First-principles data

CdZnS2 [P3m1], -1% biaxial strain in the (0001) plane by r2SCAN → lattice parameter along the a axis 3.925 Å, length of lattice vector c 6.631 Å, ρ_calc 4.540 g/cc, mean nearest-neighbour (NN) spacing 2.379 Å, minimum first-shell distance around Zn 2.318 Å, longest center-to-vertex distance in the Zn coordination polyhedron 2.382 Å
CaBi2S4 [R-3m] by rev-vdW-DF2 → lattice parameter along the a axis 4.035 Å, length of lattice vector c 37.80 Å, ρ_calc 5.480 g/cc, mean nearest-neighbour (NN) spacing 2.777 Å
CsRb2Cl3 [#164] by HSE06 → lattice parameter along the a axis 4.795 Å, length of lattice vector c 11.75 Å, ρ_calc 2.913 g/cc, mean nearest-neighbour (NN) spacing 3.369 Å
Au2Ag8InSb [#12], at 5 GPa by r2SCAN → lattice parameter along the a axis 8.207 Å, cell parameter along the b axis 8.146 Å, length of lattice vector c 6.609 Å, ρ_calc 11.79 g/cc, mean nearest-neighbour (NN) spacing 2.868 Å, minimum first-shell distance around Au 2.891 Å
Sn2Si3Ge3 [Pm], -1% uniaxial strain along [001] by r2SCAN → lattice parameter along the a axis 6.771 Å, cell parameter along the b axis 4.090 Å, length of lattice vector c 7.010 Å, ρ_calc 4.615 g/cc, mean nearest-neighbour (NN) spacing 2.440 Å, minimum first-shell distance around Ge 2.374 Å
Ni2B (dinickel boride) [#140], +2.4% uniaxial strain along [001] by r2SCAN → lattice parameter along the a axis 4.896 Å, length of lattice vector c 4.315 Å, ρ_calc 8.231 g/cc, mean nearest-neighbour (NN) spacing 2.112 Å, minimum first-shell distance around Ni 2.112 Å, longest center-to-vertex distance in the Ni coordination polyhedron 2.730 Å; vs experiment: unstrained Ni2B (CuAl2 type (C16), I4/mcm): a = 4.99, c = 4.245 Å (X-ray diffraction); unstrained Ni2B (I4/mcm): density = 7.9 g/cm³ (298 K)
Ag2B2SSe3 [#5] by r2SCAN → lattice parameter along the a axis 10.32 Å, cell parameter along the b axis 5.817 Å, length of lattice vector c 5.631 Å, ρ_calc 5.750 g/cc, mean nearest-neighbour (NN) spacing 2.152 Å, interaxial angle β in the conventional cell 120.1 deg
zinc-blende cadmium telluride by r2SCAN → lattice parameter along the a axis 6.558 Å, ρ_calc 5.653 g/cc, mean nearest-neighbour (NN) spacing 2.840 Å, minimum first-shell distance around Te 2.840 Å, longest center-to-vertex distance in the Te coordination polyhedron 2.840 Å; vs experiment: a = 6.477 Å (sphalerite, 298 K), density = 5.86 g/cm³ (cubic)
Cs3PS3 [#160], +1.5% uniaxial strain along [1-100] by r2SCAN → lattice parameter along the a axis 11.01 Å, length of lattice vector c 6.998 Å, ρ_calc 3.600 g/cc, mean nearest-neighbour (NN) spacing 2.700 Å, minimum first-shell distance around Cs 3.461 Å, longest center-to-vertex distance in the Cs coordination polyhedron 4.455 Å
CdHgZn2Te4 [#160] by r2SCAN → lattice parameter along the a axis 4.477 Å, length of lattice vector c 44.11 Å, ρ_calc 6.208 g/cc, mean nearest-neighbour (NN) spacing 2.712 Å
Bi2O2S (bismuth oxysulfide) [#58], at 4 GPa by r2SCAN → lattice parameter along the a axis 3.797 Å, cell parameter along the b axis 11.82 Å, length of lattice vector c 3.797 Å, ρ_calc 9.399 g/cc, mean nearest-neighbour (NN) spacing 2.460 Å, minimum first-shell distance around S 3.163 Å; vs experiment: Bi2O2S (Pnnm): a = 3.874 Å (X-ray diffraction, on the paper's own axes)
Ba2Au3Ga [#25] by PBEsol → lattice parameter along the a axis 4.291 Å, cell parameter along the b axis 4.661 Å, length of lattice vector c 8.095 Å, ρ_calc 9.592 g/cc, mean nearest-neighbour (NN) spacing 2.879 Å